TiSi2C3 (P3m1), neutral silicon-on-carbon antisite defect (Si(C)) (next to 4 Si), calculated in a cell of 54 atoms; r2SCAN0; calculated widest gap near the Fermi level 1.979 eV; calculated gap between filled and empty levels 1.979 eV
Ga2Al3BAs6 (Cm); r²SCAN; calculated widest gap near the Fermi level 0.829 eV; calculated gap between filled and empty levels 0.829 eV
AsS2 (P21), substitutional molybdenum impurity at the sulfur site (Mo(S)) (site 8 of 8), substituted fraction x = 1/16; LDA; calculated widest gap near the Fermi level 0.319 eV; calculated gap between filled and empty levels 0.319 eV
KTcCl3 (Cc), S substituting for Cl (site 1 of 6), 1 in 24; r2SCAN+rVV10; calculated widest gap near the Fermi level 0.964 eV; calculated gap between filled and empty levels 0.827 eV
Ba2AgCuTe2F2 (P-4m2), neutral silver vacancy (V(Ag)), calculated in a cell of 32 atoms; HSE; calculated widest gap near the Fermi level 2.332 eV; calculated gap between filled and empty levels 0.000 eV
stibnite (diantimony trisulfide), substitutional mercury impurity at the antimony site (Hg(Sb)) (3-fold site), substituted fraction x = 1/16; r²SCAN (remark: doubtful: the moment doesn't fit the electron count, so bands are partly filled on this k-mesh); calculated widest gap near the Fermi level 1.320 eV; calculated gap between filled and empty levels 0.000 eV; vs experiment: undoped Sb2S3 (Pnma): band gap 1.7 eV (0 K)
MgSb4Te7 (P-3m1), Pb substituting for Sb (site 2 of 2), 1 in 12; TM; calculated widest gap near the Fermi level 0.335 eV; calculated gap between filled and empty levels 0.000 eV
chalcopyrite copper indium selenide (I-42d), substitutional lead impurity at the copper site (Pb(Cu)), substituted fraction x = 1/8; HSE; calculated widest gap near the Fermi level 0.602 eV; calculated gap between filled and empty levels 0.000 eV; vs experiment: undoped CuInSe2 (chalcopyrite, I-42d): band gap 1.0 eV (298 K)
CuAlSTe (I212121); GGA-PBEsol; calculated widest gap near the Fermi level 0.713 eV; calculated gap between filled and empty levels 0.713 eV
bixbyite In2O3 (Ia-3), Bi substituting for In (site 1 of 2), 1 in 16; evGW@r2SCAN; calculated widest gap near the Fermi level 2.569 eV; calculated gap between filled and empty levels 2.569 eV; vs experiment: undoped In2O3 (Ia-3): optical gap 3.7 eV (roughly, the onset of strong absorption, above a weak onset, at an unstated temperature)
LiNbO3-type lithium metatantalate, substitutional arsenic impurity at the lithium site (As(Li)), substituted fraction x = 1/8; HSEsol; calculated widest gap near the Fermi level 2.258 eV; calculated gap between filled and empty levels 1.840 eV; vs experiment: undoped LiTaO3 (R3c): band gap 4.7 eV
CsGdCdSe3 (Cmcm); GGA-PBEsol; calculated widest gap near the Fermi level 1.293 eV; calculated gap between filled and empty levels 1.293 eV; vs experiment: band gap 2.54 eV (single crystal, (001) face)
ZrTiPt2Si2 (P-4m2), neutral platinum-on-titanium antisite defect (Pt(Ti)), calculated in a cell of 48 atoms; vdW-DF-cx; calculated widest gap near the Fermi level 0.316 eV; calculated gap between filled and empty levels 0.044 eV
W2MoSe2Te4 (P-6m2), neutral molybdenum-on-tungsten antisite defect (Mo(W)), calculated in a cell of 36 atoms; HISS; calculated widest gap near the Fermi level 0.250 eV; calculated gap between filled and empty levels 0.250 eV
rubidium tetracyanoborate (I41/a), substitutional silicon impurity at the boron site (Si(B)), substituted fraction x = 1/4; BEEF-vdW; calculated widest gap near the Fermi level 3.891 eV; calculated gap between filled and empty levels 0.917 eV
KLa2TaO6 (R3), substitutional molybdenum impurity at the tantalum site (Mo(Ta)), substituted fraction x = 1/4; HSE; calculated widest gap near the Fermi level 2.285 eV; calculated gap between filled and empty levels 1.827 eV; net spin moment of the cell 1 μB; largest spin moment on one atom 0.586 μB
PbCd3Se3Te (Pmm2), neutral cadmium vacancy (V(Cd)) (next to 2 Se and 2 Te), calculated in a cell of 32 atoms; DD-r2SCANH; calculated widest gap near the Fermi level 1.659 eV; calculated gap between filled and empty levels 1.659 eV
Na2BeGeSe4 (I-4), substitutional silicon impurity at the germanium site (Si(Ge)), substituted fraction x = 1/4; SCAN+rVV10; calculated widest gap near the Fermi level 2.388 eV; calculated gap between filled and empty levels 2.388 eV
SrYAgSTe2 (Cmcm); DD-r2SCANH; calculated widest gap near the Fermi level 2.011 eV; calculated gap between filled and empty levels 2.011 eV
ScCr2AlS6 (R3), neutral Al-on-Cr antisite (site 2 of 2), 30-atom cell; GW (G₀W₀@r2SCAN); calculated widest gap near the Fermi level 2.201 eV; calculated gap between filled and empty levels 2.201 eV
NaCuZrTe3 (Pnma); r2SCANh; calculated widest gap near the Fermi level 0.703 eV; calculated gap between filled and empty levels 0.703 eV
TiVO4 (Pmc21); TM; calculated widest gap near the Fermi level 1.673 eV; calculated gap between filled and empty levels 0.000 eV
scheelite-type barium molybdate(VI); DD-r2SCANH; calculated widest gap near the Fermi level 7.060 eV; calculated gap between filled and empty levels 7.060 eV; vs experiment: optical gap 4.5 eV (scheelite, powder, ball-milled 5 h at 500 rpm, crystallite size 24 nm, UV-Vis absorption)
Cu2CrGaO4 (C2/m), Cd substituting for Cu, 1 in 8; HSEsol; calculated widest gap near the Fermi level 1.547 eV; calculated gap between filled and empty levels 0.519 eV; net spin moment of the cell 1 μB; largest spin moment on one atom 2.586 μB; vs experiment: CuGa0.5Cr0.5O2 (alloy, rhombohedral delafossite, R-3m): band gap 2.79 eV (film, 300 K, UV-Vis transmittance)
Sn2F3Cl (P213); HSE; calculated widest gap near the Fermi level 4.554 eV; calculated gap between filled and empty levels 4.554 eV
NaAu3HfTe4 (P-43m); GGA-PBEsol; calculated widest gap near the Fermi level 0.556 eV; calculated gap between filled and empty levels 0.556 eV
SnGaF5 (C2/c); HSE; calculated widest gap near the Fermi level 5.008 eV; calculated gap between filled and empty levels 5.008 eV
Sr2ZnPBi (P-1), substitutional antimony impurity at the bismuth site (Sb(Bi)), substituted fraction x = 1/6; TM; calculated widest gap near the Fermi level 0.357 eV; calculated gap between filled and empty levels 0.357 eV
potassium calcium bromide (R-3), neutral bromine vacancy (V(Br)), calculated in a cell of 30 atoms; HSE; calculated widest gap near the Fermi level 4.022 eV; calculated gap between filled and empty levels 0.777 eV; net spin moment of the cell 1 μB; largest spin moment on one atom 0.044 μB
NaCaYF6 (P3), neutral F vacancy (next to 1 Ca, 8 F, 1 Na and 2 Y), 27-atom cell; r²SCAN; calculated widest gap near the Fermi level 5.677 eV; calculated gap between filled and empty levels 1.304 eV
ordered AlP0.5As0.5 (P-4m2), substitutional tellurium impurity at the arsenic site (Te(As)), x_Te = 25%; r²SCAN; calculated widest gap near the Fermi level 1.396 eV; calculated gap between filled and empty levels 0.000 eV
CdRh2O4 (I41/amd); evGW@r2SCAN; calculated widest gap near the Fermi level 2.015 eV; calculated gap between filled and empty levels 2.015 eV